Simulation summary

Measurements on Ba2YNbO6 (Fm-3m) find a band gap of 3.8 eV (powder, diffuse reflectance). When cubic double perovskite Ba$_2$YNbO$_6$ is calculated with HSE06@PBE, the calculated energy gap is 4.88 eV.
We ran N12-SX on a (100) slab of ordered Mg$_{0.2}$Cd$_{0.8}$S (I-4m2, No. 119) (6.2 Å thin film) and found that its calculated energy gap is 2.92 eV.
We ran HSE06 on a (11-20) slab of Ba$_2$PtCuZn$_6$ (R-3m, No. 166) (9.9 Å thin film) and found that its calculated energy gap is 0.00 eV.
When a (010) slab of MgY$_3$Pd$_2$CuAl$_2$ (Amm2, No. 38) (18.5 Å thin film) is calculated with vdW-DF-C09, the calculated energy gap is 0.00 eV.
We ran HSE06 on the (110) surface of NbRu5Al4 (P4/mmm) (8.6 Å film) and found that its calculated energy gap is 0.00 eV.
When bulk Au2Al (phase not stated) is measured, the band gap is 0 eV (metallic, no gap). When the (110) surface of Au2Al (Fm-3m) (8.5 Å film) is calculated with HSE06, the calculated energy gap is 0.00 eV.
We ran HSE06 on a sheet of WMo2O8 (P-3m1) (1 layer) and found that its calculated energy gap is 0.00 eV.
When a (11-20) slab of InAl$_3$As$_3$Sb (P3m1, No. 156) (8.3 Å thin film) is calculated with GAM, the calculated energy gap is 1.48 eV.
We ran GAM on KOsOCl$_4$ (P-1, No. 2) and found that its calculated energy gap is 0.00 eV.
When Na$_3$LaAs$_2$ (C2/m, No. 12) is calculated with M06-SX, the calculated energy gap is 1.64 eV.
When a (110) slab of Sr$_3$MgIn$_2$ (P4/mmm, No. 123) (5.7 Å thin film) is calculated with vdW-DF-cx, the calculated energy gap is 0.00 eV.
We ran MS-PBEl on K2MnReF12 (R-3m) and found that its calculated energy gap is 0.36 eV.
When CdZnSi$_2$As$_4$ (I-4, No. 82) is calculated with vdW-DF3-opt2, the calculated energy gap is 0.59 eV.
When Zn$_4$SiGeO$_8$ (I-4, No. 82) is calculated with PBEsol, the calculated energy gap is 2.29 eV.
When GaAl$_3$N$_2$P$_2$ (Cm, No. 8) is calculated with PBEsol, the calculated energy gap is 0.00 eV.
We ran HSE06 on the (100) surface of CaFeIrP2 (I-4m2) (5.8 Å film) and found that its calculated energy gap is 0.00 eV.
When a film, in (100) orientation, of LaIr$_2$Al$_2$ (ca. 8 Å thick, in the ordered crystal's own setting, outermost Al sites occupied by In) is calculated with PBEsol, the calculated energy gap is 0.00 eV.
When Si8GeCSn6 (Cm) is calculated with r2SCAN, the calculated energy gap is 0.00 eV.
We ran LDA on Ge$_9$C (R3m, No. 160) and found that its calculated energy gap is 0.00 eV.
When a (101) slab of TaV$_4$Mo$_5$ (P4/mmm, No. 123) (9.0 Å thin film) is calculated with HSE06, the calculated energy gap is 0.00 eV.
When a (110) film of Au3Sn2Sb (about 13 Å thick (on the ordered crystal's own axes)) is calculated with HISS, the calculated energy gap is 0.00 eV.
We ran HSE06 on HfZrNb$_2$Se$_6$Te$_2$ (Pm, No. 6) and found that its calculated energy gap is 0.00 eV.
We ran HISS on CrSCl (P3m1, No. 156) and found that its calculated energy gap is 3.10 eV.
When the (11-20) surface of BaIrPdO6 (P312) (7.8 Å film) is calculated with HSE06 (remark: doubtful: the run may have ended in a false, metastable or unconverged electronic or spin state), the calculated energy gap is 0.81 eV.